DFT results

At the r2SCAN+rVV10 level, trigonal zirconium oxide (space group P-3m1, trigonal) shows a volume of 14.0 Å^3/atom. In experiments on ZrO2 (P21/c), the volume is 11.74 Å³/atom (diffraction).

According to r2SCAN meta-GGA, tetragonal TiVC2 (titanium vanadium carbide) (space group I41/amd, tetragonal) has a volume of 9.5 Å^3/atom.

At the r2SCAN+rVV10 level, tetragonal Mg5Al2Te8 (magnesium aluminum telluride) (space group I-4m2, tetragonal) shows a volume of 32.8 Å^3/atom.

According to r2SCAN meta-GGA, rhombohedral LaMoN3 (lanthanum molybdenum nitride) (space group R3c, rhombohedral) has a volume of 13.1 Å^3/atom.

According to r2SCAN+rVV10, SrHfGe2O7 (space group C2) has a volume of 13.6 Å^3/atom.

At the r2SCAN meta-GGA level, orthorhombic Mg2HgAs2 (magnesium mercury arsenide) (space group Ibca, orthorhombic) shows a volume of 24.4 Å^3/atom.

At the r2SCAN meta-GGA level, rhombohedral ordered Mg0.5Cd0.5S (space group R32, rhombohedral) shows a volume of 29.5 Å^3/atom.

At the r2SCAN meta-GGA level, monoclinic MgSnI4 (magnesium tin iodide) (space group P2/m, monoclinic) shows a volume of 40.1 Å^3/atom.